Computed values

WN₂ [Fd3̄m, no. 227], uniaxial [001] strain of +4.5%, laterally clamped by GW (G0W0@PBE) => theoretical minimum direct band gap 0.659 eV
Ge2Si [Imm2] by r²SCAN => theoretical minimum direct band gap 1.319 eV
TiZr₂HfO₈ [Pmm2, no. 25], pressurized to 12 GPa by SCAN => theoretical minimum direct band gap 2.272 eV
MgNaAs [P4/nmm, no. 129], +1.5% uniaxial strain parallel to [001] by revPBE => theoretical minimum direct band gap 0.853 eV
Zn₆SeTe₅ [P3m1, no. 156] by HSE06@PBE => theoretical minimum direct band gap 1.596 eV
hexagonal LaBr₃ by PBEsol+SOC => theoretical minimum direct band gap 2.968 eV [experimental value: band gap 5.9 eV]
NbTaO₅ [Pm, no. 6], pressurized to 12 GPa by GW (G0W0@PBEsol) => theoretical minimum direct band gap 4.782 eV
SnZrO₄ [Cmmm, no. 65] by SCAN => theoretical minimum direct band gap 2.726 eV
PtNa₂C₂ [P3̄m1, no. 164] by LDA (remark: doubtful: the gap is so narrow that the bands may be crossed or inverted) => theoretical minimum direct band gap 0.230 eV
Zr₂HfSiO₈ [Amm2, no. 38], at the lattice parameters of HfZr₂GeO₈ by GGA-PBEsol => theoretical minimum direct band gap 3.501 eV
15R-ZnS by GGA-PBEsol => theoretical minimum direct band gap 2.116 eV [experimental value: ZnS (zincblende, F-43m): band gap 3.54 eV (300 K, direct)]
zincblende CdS [F4̄3m, no. 216], under biaxial strain of +0.75% in the (110) plane by GGA-PBEsol => theoretical minimum direct band gap 0.954 eV [experimental value: unstrained CdS (zincblende, F-43m): band gap 2.4 eV (300 K, direct)]
ZnMgSiSe₄ [C2/m, no. 12] by GGA-PBE => theoretical minimum direct band gap 0.302 eV
HgSiN₂ [Pna2₁, no. 33], pressurized to 2.5 GPa by HSE06@PBE => theoretical minimum direct band gap 2.085 eV
ordered Mg₀.₅Zn₀.₅Te [P3m1, no. 156], under biaxial strain of +4.5% in the (112̄0) plane by HSE06@PBE => theoretical minimum direct band gap 1.679 eV
ilmenite-type MgSnO3 [R-3] by HSE => theoretical minimum direct band gap 4.615 eV